DFT results

Experimentally, LaPO4 (P21/c) has a band gap of 8.7 eV. Calculations on LaPO4 (P21/c) with HSE06 hybrid DFT yield a calculated band gap of 7.49 eV.
Calculations on Sr4LaTi5O15 (C2/m) with r2SCAN+rVV10 yield a density of 5.41 g/cm³, an energy above competing phases of 2 meV/atom, a cohesive energy of 6.73 eV/atom and a states at Fermi level of 0.21 per eV per atom.
Calculations on Ti8CN7 (Fm-3m) with r2SCAN meta-GGA yield a shear modulus of 202 GPa and a Young's modulus of 494 GPa.
Calculations on WVCa2O6 (P21/c) with r2SCAN meta-GGA yield an energy of formation of -2.90 eV/atom.
With r2SCAN+rVV10, we obtain for the (610) surface plane of P2S3 (Pnma) a surface energy of 0.01 J/m2.
Calculations on MgZn4Se5 (P3m1) with r2SCAN meta-GGA yield an electronic permittivity by r2SCAN of 5.86.
Calculations on MgCaBaP2 (P3m1) with HSE06 hybrid DFT yield a calculated band gap of 2.10 eV.
Calculations on the (131) surface plane of Ni3Co2Th (Cmmm) with r2SCAN meta-GGA yield a surface energy of 2.04 J/m2.
With r2SCAN meta-GGA, we obtain for Al3Fe2Si (Fd-3m) a volume of 12.9 Å³/atom.
With r2SCAN meta-GGA, we obtain for the (110) surface of RbAlSi3O8 (P-1) (remark: perhaps lowered by a distortion) a surface energy of 1.02 J/m2.
Experiment gives Cr3Si (phase not stated) a work function of 3.23 eV (1400 K, thermionic emission). Calculations on the (111) surface plane of Cr3Si (Pm-3n) with r2SCAN meta-GGA yield a work function of 4.21 eV.
Calculations on GaIn3P4 (P-43m) with Boltzmann equation in the hybrid HSE06 yield a share of the lattice thermal conductivity that is tunnelling between modes at 300 K by the Boltzmann equation in HSE06 of 0.00 %, a ratio of the best direction's lattice thermal conductivity to the worst's at 300 K by the Boltzmann equation in HSE06 of 1.00, a lattice thermal conductivity in its worst direction at 300 K by the Boltzmann equation in HSE06 of 54.57 W/(m K), a mean width of the phonons, as a share of their frequency, in HSE06 at 300 K of 0.3 % and a mean lattice thermal conductivity in HSE06 at 300 K of 54.57 W/(m K).
Calculations on triclinic V2NiO6 with r2SCAN+DMFT at 600 K with no U on the anions yield a photon energy at which an insulator's absorption reaches 5 per μm by DMFT of 2.6 eV, a solar absorptance of an insulator's 200 nm film by DMFT of 17 %, an absorption coefficient at 633 nm by DMFT of 0.0 per μm, a reflectance at 633 nm by DMFT of 20 % and a gap of the paramagnet in DMFT's optics of 2.3 eV.
When SrSi2 (P4332) is measured, the thermal conductivity is 5.1 W/(m K) (polycrystal, 295 K, less the electrons' part, heat-pulse method). With r2SCAN meta-GGA, we obtain for cubic SrSi2 (temperature: 300) (remark: without scattering by electrons) a lattice thermal conductivity in its best direction at 300 K by the Boltzmann equation in r2SCAN of 3.09 W/(m K), a mean lattice thermal conductivity with one isotope of each element at 300 K by the Boltzmann equation in r2SCAN of 3.11 W/(m K), a lattice thermal conductivity along a at 300 K by the Boltzmann equation in r2SCAN of 3.09 W/(m K), a lattice thermal conductivity along b at 300 K by the Boltzmann equation in r2SCAN of 3.09 W/(m K) and a lattice thermal conductivity along c at 300 K by the Boltzmann equation in r2SCAN of 3.09 W/(m K).
Calculations on the (010) surface plane of MoP2 (Cmc21) with r2SCAN+rVV10 yield a surface energy of 1.66 J/m2.
Calculations on K4Fe(P3O9)2·4H2O (P-1) with r2SCAN+U yield a volume of 12.5 Å³/atom.